{"compound": "Ag1 As1 Cl1 Ni1", "space_group": "R3m", "method": "DFT (LDA)", "Fermi-surface average of vF [10⁵ m/s]": 3.132}
{"compound": "O6 Pb2 Sn1 Ti1", "space_group": "R3m", "system": "uniaxially strained by +1.6% along [0001]", "method": "PET-OMat-S (machine-learned potential)", "strain energy [meV per atom]": 1.646, "uniaxial normal stress (compression negative) [GPa]": 2.473}
{"compound": "Re1 S4 W1", "system": "2D slab", "method": "hybrid DFT (HSE06)", "remark": "doubtful: this k-mesh is coarse for a metal", "work function Φ [eV]": 4.44}
{"compound": "Mo1 N3 Ti2", "space_group": "P-3m1", "method": "MACE-MPA-0 (machine-learned potential)", "ΔEf [eV atom⁻¹]": -1.25}
{"compound": "ordered Hf0.5Zr0.5O2", "space_group": "C2/c", "method": "rev-vdW-DF2", "energy relative to the Pmmn ordering [meV per atom]": -1.650}
{"compound": "Co1 Cu1", "space_group": "R-3m", "method": "PET-OMat-S (machine-learned potential)", "atomic volume [Å³ per atom]": 11.3}
{"compound": "C1 Cu3 Te1", "space_group": "Amm2", "method": "DFT-PBE", "density of states within about 0.2 eV of the Fermi energy [states/eV per atom]": 0.522}
{"compound": "SrBaZr2O6", "space_group": "Amm2", "method": "DFT (r2SCAN)", "atomic volume [Å³ per atom]": 14.6}
{"compound": "ordered Cd0.5Hg0.5Te", "space_group": "P-4m2", "method": "Stillinger-Weber (force field)", "atomic volume [Å³ per atom]": 33.8}
{"compound": "Mn1 Ni2 Pt1", "space_group": "C2/m", "method": "DFT-PBE", "net magnetization [μB/atom]": 1.28}
{"compound": "K4ZnP2", "space_group": "C2221", "system": "+4.5% biaxial strain in the (001) plane", "method": "DFT (LDA)", "calculated Eg [eV]": 1.04}
{"compound": "ScTaO4", "space_group": "P-4m2", "method": "DFT (LDA)", "atomic volume [Å³ per atom]": 10.0}
{"compound": "rhombohedral BaTiO3", "space_group": "R3m", "system": "-3% biaxial strain in the (0001) plane", "method": "DFT-PBE", "strain energy [meV per atom]": 24.19, "half-trace of the in-plane stress tensor (compression negative) [GPa]": -9.952}
{"compound": "F4 K1 Mn1 Tl1", "space_group": "I4mm", "method": "DFT-PBEsol", "hole effective mass mh* harmonically averaged over directions [m₀]": 1.156, "maximum local spin moment [μB]": 4.433}
{"compound": "Ba1 F4 Pb1", "space_group": "P4/nmm", "method": "optB88-vdW", "electron effective mass [m₀]": 0.59}
{"compound": "Al2 Co1 Cu1", "space_group": "P4/mmm", "method": "SevenNet-0 (machine-learned potential)", "remark": "doubtful: it relaxed to a cell whose proportions differ from the given one's by over 8%", "ΔEf [eV atom⁻¹]": -0.43}
{"compound": "γ-iron", "experiment": "Young's modulus = 120 GPa (austenite (fcc), 1185 K, dynamic technique), C11 = 154 GPa (fcc, 1428 K), C12 = 122 GPa (fcc, 1428 K), C44 = 77 GPa (γ (fcc), single crystal, 1428 K, adiabatic, approximate); Fe (Im-3m): shear modulus = 80.26 GPa (298 K, 99.9% Fe); Fe (α, bcc, Im-3m): Poisson's ratio = 0.29", "method": "MACE-MPA-0 (machine-learned potential)", "remark": "not the ground state", "Voigt–Reuss–Hill shear modulus [GPa]": 75.54, "Hill-averaged Young's modulus [GPa]": 162.1, "c11 [GPa]": 113.5, "c12 [GPa]": 38.09, "c44 [GPa]": 119.9, "νH": 0.073}
{"compound": "antimony(III) telluride", "space_group": "R-3m", "system": "uniaxially strained by +3% along [11-20]", "experiment": "unstrained Sb2Te3 (R-3m): volume = 31.24 Å³/atom (diffraction)", "method": "PBE+D3(BJ)", "atomic volume [Å³ per atom]": 31.7}
{"compound": "Cr1 Ir1 La1", "space_group": "P2_1", "method": "DFT-PBE", "ΔEf [eV atom⁻¹]": -0.16}
{"compound": "B32 LiGa", "method": "DFT (LDA)", "softest optical mode frequency at q = 0 (negative if unstable) [cm⁻¹]": 188.1}
{"compound": "Pt3 Se5 Te1", "space_group": "P3m1", "system": "(0001) in-plane biaxial strain of +2.4%, no out-of-plane cell relaxation", "method": "TPSS", "density of states within about 0.2 eV of the Fermi energy [states/eV per atom]": 0.336}
{"compound": "Ga1 In2 Sb3", "space_group": "Imm2", "method": "PET-OMat-S (machine-learned potential)", "θD from the mean sound velocity [K]": 193.5}
{"compound": "HfPtS4", "space_group": "P2/m", "system": "-2.4% biaxial strain in the (100) plane", "method": "PBE+D3(BJ)", "calculated Eg [eV]": 0.59}
{"compound": "MnNiPI", "space_group": "P3m1", "method": "DFT-PBEsol", "remark": "doubtful: it includes the strain energy of another functional's geometry", "ΔEf [eV atom⁻¹]": -0.11}